Computed values

K2CaSnS4 (space group P2/m) | PET-OMat-S (machine-learned potential) | lowest optical phonon at the zone centre (negative if imaginary) 63.88 cm⁻¹
MgSi4 (space group I4/m) | MACE-MPA-0 (machine-learned potential) | shear modulus (Hill average) 12.57 GPa | Young's modulus (Hill average) 35.60 GPa | elastic constant C11 92.01 GPa | elastic constant C12 65.21 GPa | elastic constant C13 59.29 GPa | elastic constant C33 87.53 GPa
VZn3 (space group P6_3/mmc) | SevenNet-0 (machine-learned potential) | bulk modulus 95 GPa
MgZnSSe (space group R3m), -1.5% biaxial strain in the (10-10) plane | HSEsol | computed band gap 2.59 eV
Cd2Hg2ZnSe5 (space group Cm), +0.75% equibiaxial strain in (001) | r2SCAN | energy relative to the unstrained cell 0.575 meV/atom | mean in-plane stress, positive in tension 0.442 GPa
KAgMgS2 (space group P2/c) | SevenNet-l3i5 (machine-learned potential) (remark: without LO-TO splitting) | highest zone-center phonon frequency 342 cm-1
Pd2AgGa (space group P4/mmm) | vdW-DF3-opt2 | density of states within about 0.4 eV of the Fermi level 0.300 states/eV per atom
VRuNiAu (space group Pmmm) | PBEsol (remark: without LO-TO splitting) | highest zone-center phonon frequency 243 cm-1
chalcopyrite MgSiN2 (space group I-42d), +2% biaxial strain in the (001) plane | r2SCAN | computed smallest direct gap 4.260 eV; vs experiment: MgSiN2 (Pna21): smallest direct gap = 6.35 eV (film, optical transmittance)
RuNi3 (space group I4/mmm) | r2SCAN | density 10.27 g/cm³ | mean distance to the nearest neighbour 2.509 Å | lattice constant a 3.548 Å | lattice constant c 7.120 Å | mean distance from the Ru site to its 12 nearest neighbours 2.512 Å
La6SbAs2Te3 (space group C2/m) | PBEsol | formation energy -1.53 eV/atom
PtSb2 (space group Fm-3m) | r2SCAN | formation energy -0.23 eV/atom; vs experiment: PtSb2 (Pa-3): formation enthalpy = -161 kJ/mol, or -0.556 eV per atom (at 298 K, by direct synthesis calorimetry)